Formula  Symmetry  System  Theory  Remark  Result  measured
CsTlFBr  P4mm  -  DFT-PBE  -  V/N 37.9 Å³/atom  -
MgZnO2  No. 31  +3% uniaxial strain along [010]  mBJ  -  calculated lowest direct bandgap 3.436 eV  MgZnO2 (alloy, P63mc): band gap 4.5 eV (film)
GaAlNP  No. 156  at 1.5 GPa  PBEsol0  doubtful: the run may have ended in a false, metastable or unconverged electronic or spin state  calculated lowest direct bandgap 0.796 eV  -
TiHfC2  No. 186  -  DFT-PBEsol  doubtful  density of states N(E) averaged over approximately EF ± 0.2 eV 0.072 states/eV per atom  -
CdHgTe2  No. 31  -  PBEsol+D3  -  V/N 33.6 Å³/atom  -
HfZrAl3C4  No. 187  -  DFT-PBEsol  -  a-axis lattice constant 3.326 Å; lattice parameter c 22.04 Å; D_calc 6.269 g/cm^3; mean nearest-neighbor separation 2.096 Å  -
MgCdGe2P4  No. 82  +2.4% biaxial strain in the (001) plane, other dimensions held  DFT-PBEsol  -  calculated lowest direct bandgap 0.978 eV  -
AgCl  No. 194  -  SevenNet-l3i5 (machine-learned potential)  -  V/N 26.2 Å³/atom  AgCl (Fm-3m): volume 21.33 Å³/atom (diffraction)
Sn3GeO8  No. 65  -3% uniaxial strain along [001]  DFT-PBE  -  V/N 11.7 Å³/atom  -
BaSrZr2S6  No. 187  at 2 GPa  DFT-PBE  -  V/N 24.3 Å³/atom  -
In4TeSe2S  No. 156  -  DFT-r2SCAN  doubtful: it includes the strain energy of another functional's geometry  enthalpy of formation -0.60 eV/atom  -
Pb2HgSe3  No. 164  -  optB86b-vdW  -  density of states N(E) averaged over approximately EF ± 0.4 eV 0.601 states/eV per atom  -